DFT results

Formula & Symmetry & Case & Functional & Result & measured \\
\hline
LuAu2 & I4/mmm & - & BEEF-vdW & cell volume per atom 20.9 Å3/atom & - \\
paratellurite (TeO2) & - & - & r²SCAN & cell volume per atom 15.0 Å3/atom & volume 14.70 Å³/atom (diffraction) \\
Cd4As2Br3 & Pa-3 & r2SCAN+rVV10 optimized structure & B3LYP & theoretical energy gap 2.16 eV & - \\
RbBO2 & R-3c & - & PBE & heat of formation -2.27 eV atom⁻¹ & formation enthalpy -232 kcal/mol (298 K) \\
cubic BaF2 & Fm-3m & - & B3LYP & theoretical minimum vertical gap between the valence and conduction bands 8.94 eV & smallest direct gap 11.0 eV (far-UV reflectance) \\
CsCdInTe3 & C2/c & - & rev-vdW-DF2 & theoretical energy gap 1.17 eV & band gap 1.78 eV (direct) \\
L21 Co2FeGa & - & - & optB86b-vdW & cell volume per atom 11.4 Å3/atom & volume 11.80 Å³/atom (diffraction) \\
chalcopyrite-type ZnGeP2 & - & - & vdW-DF-cx & cell volume per atom 19.8 Å3/atom & volume 20.05 Å³/atom (diffraction) \\